crystal, symmetry, system, theory, "directionally averaged lattice contribution to the thermal conductivity at room temperature (DFT, r2SCAN) [W/(m·K)]", "lattice thermal conductivity along the least conductive direction at room temperature (BTE, r2SCAN) [W/(m·K)]", anisotropy factor κ_lat(max)/κ_lat(min) at room temperature from the BTE with the r2SCAN meta-GGA, average phonon linewidth-to-frequency ratio at room temperature from the Boltzmann transport equation with r2SCAN [%], coherence fraction κ_C/(κ_P + κ_C) at room temperature from r2SCAN BTE calculations [%], expt.
ZnGaGeN3, #4, temperature: 300, Boltzmann equation in r2SCAN, 76.0, 73.12, 1.11, 0.52, 0.45, -
Zn4SnP4, #115, temperature: 300, Boltzmann equation in r2SCAN, 4.22, 3.73, 1.20, 2.16, 8.99, -
Rb4SnO4, #19, temperature: 300, Boltzmann equation in r2SCAN, 0.49, 0.47, 1.12, 7.80, 60.00, -
FeGa3, #136, temperature: 300, Boltzmann equation in r2SCAN, 6, 5.87, 1.03, 1.20, 4.00, "thermal conductivity 3.2 W/(m K) (300 K, less the electrons' part, lattice part)"
Cs2LiAsO3, #11, temperature: 300, Boltzmann equation in r2SCAN, 0.99, 0.71, 2.12, 5.30, 16.00, -
ZnSn2O5, #31, temperature: 300, Boltzmann equation in r2SCAN, 17.6, 9.73, 2.92, 1.02, 1.77, -
Mg2RuO4, Fd-3m, temperature: 300, Boltzmann equation in r2SCAN, 9.8, 9.84, 1.00, 2.44, 10.86, -
Ge3SiO8, #65, temperature: 300, Boltzmann equation in r2SCAN, 39.4, 33.61, 1.42, 0.78, 1.21, -